Simulation summary

- Er₂CdS₄ spinel: rev-vdW-DF2 volume per atom 25 Å³/atom; vs measured: volume = 24.42 Å³/atom (diffraction)
- marcasite-type RuSb₂: RPBE volume per atom 22 Å³/atom; vs measured: volume = 21.05 Å³/atom (diffraction)
- β-MgMoO₄: rev-vdW-DF2 volume per atom 14 Å³/atom; vs measured: volume = 13.23 Å³/atom (293 K, diffraction)
- EuOs4Sb12 (Im-3): DFT (LDA) volume per atom 23 Å³/atom
- Heusler Ni2VSn (Fm-3m): revPBE+D3 volume per atom 13 Å³/atom; vs measured: volume = 13.74 Å³/atom (diffraction)
- alpha′-Ga₂S₃ (Cc, monoclinic): revPBE volume per atom 24 Å³/atom; vs measured: volume = 21.34 Å³/atom (294 K, diffraction)
- MnSn₂ (I4/mcm, tetragonal): B3LYP volume per atom 25 Å³/atom; vs measured: volume = 20.13 Å³/atom (diffraction)
- CeIr2 (Fd-3m): hybrid DFT (HSE06) volume per atom 19 Å³/atom
- MgCu2-type ZrFe₂: DFT (PBEsol) volume per atom 14 Å³/atom; vs measured: volume = 14.83 Å³/atom (diffraction)
- L12 LaPd₃ (Pm-3m, cubic): r²SCANh volume per atom 18 Å³/atom; vs measured: volume = 18.89 Å³/atom (diffraction)
- chalcopyrite CuAlS₂: r²SCAN+rVV10 volume per atom 18 Å³/atom; vs measured: volume = 18.38 Å³/atom (diffraction)
- rhombohedral CsGeBr₃: r²SCANh volume per atom 37 Å³/atom
- columbite CoNb₂O₆: DFT (r2SCAN) volume per atom 11 Å³/atom; vs measured: volume = 11.32 Å³/atom (diffraction)
- LaTi₂Al₂₀ (Fd-3m, cubic): BEEF-vdW volume per atom 17 Å³/atom; vs measured: volume = 17.52 Å³/atom (298 K, diffraction)
- HoRh2 (Fd-3m): r²SCANh volume per atom 17 Å³/atom; vs measured: volume = 17.06 Å³/atom (diffraction)
- hexagonal CrSi₂: B3LYP volume per atom 12 Å³/atom; vs measured: volume = 12.02 Å³/atom (diffraction)
- vacancy-ordered double perovskite Rb₂SnBr₆ (Fm-3m, cubic): optB86b-vdW volume per atom 33 Å³/atom
- chalcopyrite AgInS₂ (I-42d, tetragonal): r²SCANh volume per atom 25 Å³/atom; vs measured: volume = 24.16 Å³/atom (diffraction)
- ScCl₃ (R-3, rhombohedral): revPBE+D3 volume per atom 25 Å³/atom; vs measured: volume = 26.11 Å³/atom (293 K, diffraction)
- A15 Zr3Au (Pm-3n): r²SCANh volume per atom 21 Å³/atom; vs measured: volume = 20.64 Å³/atom (diffraction)
- DyAs (Fm-3m): revPBE+D3 volume per atom 23 Å³/atom; vs measured: volume = 24.14 Å³/atom (diffraction)
- K4Nb2S11 (Pca21): BLYP volume per atom 30 Å³/atom; vs measured: volume = 25.87 Å³/atom (293 K, diffraction)
- B2 RhAl (Pm-3m, cubic): optB86b-vdW volume per atom 13 Å³/atom
- Ba₂V₂Te₂O₁₁ (P2₁/m, monoclinic): revPBE+D3 volume per atom 16 Å³/atom; vs measured: volume = 16.18 Å³/atom (293 K, diffraction)
- Na₂WO₄ (Fd-3m, cubic): RPBE volume per atom 15 Å³/atom; vs measured: volume = 13.59 Å³/atom (298 K, diffraction)
- Rh₂Si (Pnma, orthorhombic): OFR2 volume per atom 13 Å³/atom
- CdGeP₂ chalcopyrite: rVV10 volume per atom 23 Å³/atom; vs measured: volume = 22.15 Å³/atom (diffraction)
- marcasite-type OsAs₂: DFT (LDA) volume per atom 17 Å³/atom; vs measured: volume = 16.66 Å³/atom (298 K, diffraction)
- α-KHF₂ (I4/mcm, tetragonal): RPBE volume per atom 16 Å³/atom; vs measured: volume = 13.68 Å³/atom (diffraction)
- K₂AgVS₄ (Fddd, orthorhombic): MS2 volume per atom 26 Å³/atom; vs measured: volume = 26.18 Å³/atom (diffraction)
- defect chalcopyrite HgIn2Te4 (I-4): vdW-DF3-opt2 volume per atom 35 Å³/atom; vs measured: volume = 33.81 Å³/atom (diffraction)
- defect chalcopyrite HgIn₂Se₄: vdW-DF2 volume per atom 33 Å³/atom; vs measured: volume = 28.00 Å³/atom (diffraction)